First-principles data

We ran r²SCAN on C14 HfOs$_{2}$ (-0.75% [11$\bar{2}$0] uniaxial strain) and found that its volume is 16.5 Å³ per atom.

We ran HSEsol on B20 FeSi (-3% [001] uniaxial strain) (remark: doubtful: the step to a band edge, which was taken from another method's bands, may not hold here) and found that its computed band gap is 1.27 eV. Experiment gives unstrained FeSi (B20, P213) a band gap of 0.05 eV (at low temperature, approximate).

When orthorhombic Mg$_{4}$ZnO$_{5}$ in Immm, #71 is calculated with DFT-LDA, the computed smallest direct gap is 3.840 eV.

When cubic Na$_{3}$AuO in Pm$\bar{3}$m, #221 is calculated with LDA (VWN), the hole mass (harmonic mean over directions) is 0.618 m_e.

When trigonal TiWS$_{3}$Se in P3m1, #156 is calculated with GGA-PBE, the density of states within about 0.2 eV of the Fermi level is 0.235 states/eV per atom.

We ran GGA-PBEsol on hexagonal CsBa$_{2}$AsCl$_{2}$ in P$\bar{6}$m2, #187 (+2.25% [11$\bar{2}$0] uniaxial strain) and found that its computed band gap is 0.92 eV.

We ran r²SCAN on orthorhombic Hf$_{2}$Mo$_{2}$CN in Cmmm, #65 and found that its density of states within about 0.2 eV of the Fermi level is 0.566 states/eV per atom.

When arsenopyrite FeAsS is calculated with GGA-PBE (remark: doubtful), the hole mass (harmonic mean over directions) is 1.541 m_e.

We ran GGA-PBEsol on triclinic Mn$_{3}$OF$_{5}$ in P$\bar{1}$, #2 (remark: not the ground state) and found that its lattice constant a is 5.720 Å, its lattice constant b is 5.746 Å, its lattice constant c is 7.566 Å, its density is 4.205 g/cm³, its mean distance to the nearest neighbour is 2.001 Å and its shortest distance from O to its first shell of neighbours is 1.898 Å.

We ran SevenNet-l3i5 (machine-learned potential) on rhombohedral Ge$_{2}$Pb$_{3}$C$_{3}$Sn$_{2}$ in R3m, #160 (remark: doubtful: it relaxed to a cell whose proportions differ from the given one's by over 8%) and found that its formation energy is 0.89 eV per atom.

When trigonal HfMoN$_{2}$ in P$\bar{3}$m1, #164 is calculated with GGA-PBE, the lattice constant a is 2.961 Å, the lattice constant c is 5.798 Å, the density is 11.41 g/cm³, the mean distance to the nearest neighbour is 2.231 Å, the shortest distance from Hf to its first shell of neighbours is 2.263 Å and the longest distance from Hf to its first shell of neighbours is 2.263 Å.

We ran EAM (force field) on orthorhombic Co$_{2}$NiCu$_{2}$ in Imm2, #44 and found that its volume is 11.3 Å³ per atom.

We ran MACE-MPA-0 (machine-learned potential) on monoclinic CdSnGe$_{2}$O$_{7}$ in C2, #5 (+1% [100] uniaxial strain) and found that its volume is 13.4 Å³ per atom.

We ran PBE+D3(BJ) on rhombohedral LiZr$_{4}$N$_{4}$Cl$_{4}$ in R$\bar{3}$m, #166 ((0001) in-plane biaxial strain of +0.75%) and found that its lattice constant a is 3.664 Å, its lattice constant c is 55.85 Å, its density is 4.370 g/cm³, its mean distance to the nearest neighbour is 2.302 Å, its shortest distance from Zr to its first shell of neighbours is 2.058 Å and its longest distance from Zr to its first shell of neighbours is 2.216 Å.

When orthorhombic FeSnF$_{4}$ in Cmmm, #65 is calculated with GGA-PBE, the density is 4.359 g/cm³, the mean distance to the nearest neighbour is 2.121 Å, the lattice constant a is 7.305 Å, the lattice constant b is 7.387 Å, the lattice constant c is 3.538 Å and the mean distance from the Sn site to its 6 nearest neighbours is 2.425 Å.

When cubic NbP in Fm$\bar{3}$m, #225 is calculated with GGA-PBEsol (remark: without LO-TO splitting), the highest zone-center phonon frequency is 303 cm⁻¹. Measurements on NbP (non-centrosymmetric body-centred tetragonal (NbAs type), I41md) find a highest zone-centre phonon of 389.2 cm⁻¹ (single crystal, 300 K, polarized micro-Raman).